We ran optB88-vdW on L12-ordered Pt3Co and found that its magnetic moment is 0.72 μB/atom. When it is measured, the saturation moment per atom is 0.7 μB.
When scandium chloride in R-3 is calculated with PBE0, the formation enthalpy is -2.34 eV atom⁻¹. When ScCl3 (R-3) is measured, the formation enthalpy is -925.1 kJ/mol (298 K).
When Mn3O4 in I41/amd is calculated with r2SCAN+D3, under hydrostatic pressure (remark: D3 may have made this false), the compression modulus is 145 GPa. Experiment gives Mn3O4 (I41/amd) a bulk modulus of 132.6 GPa (synchrotron X-ray diffraction to 7.2 GPa).
We ran r2SCAN+rVV10 on AgInTe2 in I-42d and found that its formation enthalpy is -0.33 eV atom⁻¹. When it is measured, the formation enthalpy is -123 kJ/mol.
When terbium tetraboride in P4/mbm is calculated with RPBE, the elastic stiffness constant C33 is 417 GPa, the elastic stiffness constant C44 is 105 GPa and the elastic stiffness constant C66 is 127 GPa.
When δ-titanium hydride is calculated with GGA-PBEsol, the magnetic moment is 0.00 μB/atom.
We ran B3LYP on lithium aluminate in P41212 and found that its volume per atom is 10.6 Å3/atom. In the lab, it shows a volume of 10.43 Å³/atom (345 K, diffraction).
When cubic perovskite potassium manganese fluoride in Pm-3m is calculated with PBE+U, the elastic stiffness constant C33 is 105 GPa, the elastic stiffness constant C44 is 22.9 GPa and the elastic stiffness constant C66 is 22.9 GPa. In the lab, it shows a C44 of 25.6 GPa (cubic, single crystal, Brillouin scattering).
When PbFCl-type barium fluorochloride is calculated with rev-vdW-DF2, the G_iso is 20.8 GPa, the E_iso is 54.3 GPa, the isotropic Poisson's ratio is 0.306, the elastic stiffness constant C11 is 75.9 GPa, the elastic stiffness constant C12 is 26.7 GPa and the elastic stiffness constant C13 is 36.9 GPa. Experiment gives it a C11 of 71.9 GPa (sound velocities), a C12 of 28.2 GPa (sound velocities) and a C13 of 31.9 GPa (sound velocities).
When EuTiO3 in Pm-3m is calculated with HSE, the calculated smallest valence-to-conduction band separation at the same k-point is 0.62 eV.
We ran DFT-LDA on gadolinium hexaboride in Pm-3m and found that its formation enthalpy is -0.47 eV atom⁻¹.
When HgIn2S4 in Fd-3m (on the r2SCAN structure) is calculated with QSGW with the vertex, the calculated band gap is 1.62 eV. In the lab, it shows a band gap of 2.0 eV (spinel, 300 K, direct, optical).
When alpha-cobalt in P63/mmc is calculated with vdW-DF3-opt2, the longitudinal elastic wave velocity is 6.44 km s⁻¹, the shear-wave speed is 3.51 km s⁻¹ and the Debye characteristic temperature is 529 K. Measurements on it find a longitudinal speed of sound of 5730 m/s (hcp, 293 K), a transverse speed of sound of 3.037 km/s (hcp, polycrystal) and a Debye temperature of 385 K (moderate-temperature value).
We ran LAK on thallium lead iodide in Cmcm and found that its unit-cell edge length a is 4.765 Å, its cell parameter along the b axis is 15.530 Å and its length of lattice vector c is 12.139 Å. When it is measured, a = 4.625, b = 14.885, c = 11.857 Å (diffraction, on the paper's own axes).
When strontium tetraborate in Pmn21 is calculated with r²SCAN, the unit-cell edge length a is 10.722 Å, the cell parameter along the b axis is 4.430 Å and the length of lattice vector c is 4.239 Å. Experiment gives SrB4O7 (Pmn21) a = 10.711, b = 4.427, c = 4.235 Å (diffraction, on the paper's own axes).
When anosovite-type tantalum(V) nitride (using the r²SCAN-relaxed structure) is calculated with G0W0 and the Wannier-Mott model, for the lowest exciton, which may be dark or indirect (remark: estimated for the indirect exciton, with the direct one at 2.41 eV, and with the binding by the Wannier–Mott model), the calculated optical band gap is 2.15 eV.